| Compound | Symmetry | System | Method | Remark | Result | lab value |
|---|---|---|---|---|---|---|
| Cs2Ge2Br3I3 | Pmmm | - | PBE | without LO-TO splitting | highest zone-center phonon 121 cm⁻¹ | - |
| CaZn2Sb2 | P-3m1 | +3% biaxial strain in the (0001) plane | PET-MAD-S 1.6 (machine-learned potential) | - | volume 26.5 Å³ per atom | unstrained CaZn2Sb2 (P-3m1): volume = 25.50 Å³/atom (diffraction) |
| rhombohedral Ba2 Cl1 P1 | R-3m | +4.5% uniaxial strain along [1-100] | PBE | - | volume 37.6 Å³ per atom | unstrained Ba2 Cl1 P1 (R-3m): volume = 35.15 Å³/atom (diffraction) |
| triclinic Co2 F6 Tl1 | P1 | - | PBE+U | - | largest spin moment on one atom 2.800 μB | - |
| monoclinic Co1 Mn1 | C2/m | - | PBE | - | density of states within about 0.2 eV of the Fermi level 1.230 states/eV per atom; spin polarisation near the Fermi level 17.32 %; largest spin moment on one atom 2.432 μB | - |
| tetragonal Ba1 Mo1 Sb2 | I4/mmm | - | MACE-MPA-0 (machine-learned potential) | - | volume 29.1 Å³ per atom | - |
| cubic CsPbBr3 | Pm-3m | - | PET-OMat-S (machine-learned potential) | - | volume 43.3 Å³ per atom | volume = 40.45 Å³/atom (diffraction) |
| Bi4AsTe4Cl | C2/m | -3% biaxial strain in the (100) plane | PBE+D3(BJ) | - | energy relative to the unstrained cell 11.84 meV/atom; mean in-plane stress, positive in tension -2.008 GPa | - |
| GeSiC2 | P-4m2 | - | PBEsol | - | electron effective mass 0.30 electron masses | - |
| tetragonal Cd1 In2 | I4/mmm | on the lattice of Hg2Cd | LDA | - | density of states within about 0.2 eV of the Fermi level 0.440 states/eV per atom | - |
| Ru2CoAl3 | P-3m1 | - | MS2 | - | density of states within about 0.2 eV of the Fermi level 0.467 states/eV per atom | - |
| rhombohedral In1 O6 Sc2 Y1 | R3 | +1.5% biaxial strain in the (0001) plane | HSE03 | - | calculated band gap 4.76 eV | - |
| tetragonal Nb1 O6 Pb2 Sn1 | P4mm | - | PBEsol | - | formation energy -1.79 eV per atom | - |
| rock-salt magnesium monoxide | - | - | rVV10 | - | electron effective mass 0.34 electron masses | - |
| trigonal As2 B1 Sc1 | P3m1 | - | r²SCAN | - | density of states at the Fermi level 0.572 states/eV per atom; mean Fermi velocity 2.749 10⁵ m/s | - |
| tetragonal Fe2 Ni1 | I4/mmm | - | PW91 | - | calculated band gap 0.00 eV | - |
| cubic perovskite monostrontium ruthenate | - | - | LAK | - | density of states within about 0.2 eV of the Fermi level 0.226 states/eV per atom; spin polarisation near the Fermi level -65.78 %; largest spin moment on one atom 1.526 μB | SrRuO3 (Pnma): ordered moment = 1.4 μB (for Ru, neutron powder diffraction) |
| Ga3 H2 N3 | - | isolated sheet | PBE | doubtful | ionization energy 2.14 eV | - |
| monoclinic Ge1 O4 Pt3 | Cm | - | PBEsol | doubtful: it includes the strain energy of another functional's geometry | formation energy -0.17 eV per atom | - |
| monoclinic lithium metastannate | C2/c | - | HSEsol | - | calculated smallest direct gap 4.127 eV | - |
| tetragonal C1 N1 Nb2 | P4/nmm | +4.5% uniaxial strain along [001], other dimensions held | PBEsol | - | density of states within about 0.2 eV of the Fermi level 0.486 states/eV per atom | - |
| CsSnI2Br perovskite | P4/mmm | Pmmm order | r²SCAN | - | volume 45.3 Å³ per atom | - |
| cubic Ba2 La1 Nb1 O6 | Fm-3m | - | r2SCAN0 | - | calculated band gap 5.51 eV | - |
| 2H-carborundum | - | -0.5% uniaxial strain along [0001] | PBEsol | - | electron effective mass 0.35 electron masses | unstrained SiC (phase not stated): electron mass = 0.6 m_e |
| HfZrSeS3O2 | - | sheet, -2% biaxial strain in its plane | PBE | - | electron effective mass 0.81 electron masses | - |
| tetragonal ordered InP0.5As0.5 | P-4m2 | +0.75% biaxial strain in the (001) plane | LDA | without LO-TO splitting | highest zone-center phonon 300 cm⁻¹ | - |
| cadmium gallium oxide spinel | - | - | r²SCAN | doubtful: it includes the strain energy of another functional's geometry | formation energy -1.87 eV per atom | formation enthalpy = -324.1 kcal/mol (298 K) |
| CaO2 | I4/mmm | - | r²SCAN | - | volume 12.1 Å³ per atom | - |
| gamma-CuTi-type TiAg | - | -1.5% uniaxial strain along [100] | EAM (force field) | - | lowest optical phonon at the zone centre (negative if imaginary) 82.44 cm⁻¹ | - |
| rock-salt gallium mononitride | - | -3% biaxial strain in the (001) plane | GFN1-xTB (tight binding) | - | lowest optical phonon at the zone centre (negative if imaginary) -149.7 cm⁻¹ | - |
| Sn3V2O8 | - | sheet, +3.6% biaxial strain in its plane | revPBE | - | electron effective mass 1.32 electron masses | - |
| Cs3TaO8 | I-42m | on the lattice of Rb3TaO8 | HSE06@PBE | - | calculated band gap 5.61 eV | - |